{"formula": "CoAg2Cu", "sg": "P4/mmm", "xc": "optPBE-vdW", "electronic density of states near the Fermi level (within about 0.2 eV) [states/eV per atom]": 0.838, "avg. Fermi velocity vF [10⁵ m/s]": 3.258, "degree of spin polarisation around EF [%]": -63.49, "maximum spin magnetic moment on a single atom [μ_B]": 1.767}
{"formula": "Sr2Cr3As2O2", "sg": "I-4m2", "case": "at 8 GPa", "xc": "mBEEF", "electronic density of states near the Fermi level (within about 0.2 eV) [states/eV per atom]": 0.241, "degree of spin polarisation around EF [%]": 4.22, "maximum spin magnetic moment on a single atom [μ_B]": 3.437, "lab value": "Sr2Cr3As2O2 (I4/mmm) at ambient pressure: ordered moment = 2.19 μB (for Cr, 4 K, neutron powder diffraction)"}
{"formula": "Nb2N", "sg": "R-3m", "case": "at 8 GPa", "xc": "r2SCAN", "electronic density of states near the Fermi level (within about 0.2 eV) [states/eV per atom]": 0.663, "avg. Fermi velocity vF [10⁵ m/s]": 4.169}
{"formula": "TiRhAg2", "sg": "I4/mmm", "xc": "PBEsol", "electronic density of states near the Fermi level (within about 0.2 eV) [states/eV per atom]": 0.419, "avg. Fermi velocity vF [10⁵ m/s]": 4.011, "Hill shear modulus [GPa]": 65.59, "isotropic Young's modulus in the Voigt–Reuss–Hill (VRH) scheme [GPa]": 174.5, "elastic constant C11 [GPa]": 237.8, "elastic constant C12 [GPa]": 188.4}
{"formula": "NaO2F2", "sg": "C2/m", "xc": "AM05", "electronic density of states near the Fermi level (within about 0.2 eV) [states/eV per atom]": 0.530}
{"formula": "Cu3Au-type Pt3Cd", "case": "+1.6% biaxial strain in the (001) plane, other dimensions held", "xc": "r2SCAN", "electronic density of states near the Fermi level (within about 0.2 eV) [states/eV per atom]": 0.925, "avg. Fermi velocity vF [10⁵ m/s]": 4.327, "strain energy Es [meV atom⁻¹]": 10.92, "average of the two in-plane principal stresses (tension taken as positive) [GPa]": 6.452}
{"formula": "NbTa2W3", "sg": "P2/m", "xc": "HSE06", "electronic density of states near the Fermi level (within about 0.2 eV) [states/eV per atom]": 0.646}
{"formula": "Y2Ir2Cu", "sg": "Immm", "case": "-4.5% uniaxial strain along [010]", "xc": "r²SCAN+SOC", "electronic density of states near the Fermi level (within about 0.2 eV) [states/eV per atom]": 0.686, "strain energy Es [meV atom⁻¹]": 16.78, "uniaxial tensile stress (negative in compression) [GPa]": -6.149}
{"formula": "Au2ZnGe", "sg": "Fm-3m", "xc": "r2SCAN", "electronic density of states near the Fermi level (within about 0.2 eV) [states/eV per atom]": 0.433, "avg. Fermi velocity vF [10⁵ m/s]": 9.397, "Drude plasma energy ħω_p averaged over directions [eV]": 8.287, "(ρλ)_avg over directions [10⁻¹⁶ Ω m²]": 7.561}
{"formula": "CrIrSe", "sg": "Cmcm", "case": "on the lattice of CrIrTe", "xc": "rVV10", "electronic density of states near the Fermi level (within about 0.2 eV) [states/eV per atom]": 0.465}
{"formula": "Au6SnSb", "sg": "Fm-3m", "xc": "HSE06", "electronic density of states near the Fermi level (within about 0.2 eV) [states/eV per atom]": 0.282}
{"formula": "Ni3SbSn2", "sg": "P6/mmm", "xc": "rSCAN", "electronic density of states near the Fermi level (within about 0.2 eV) [states/eV per atom]": 0.644}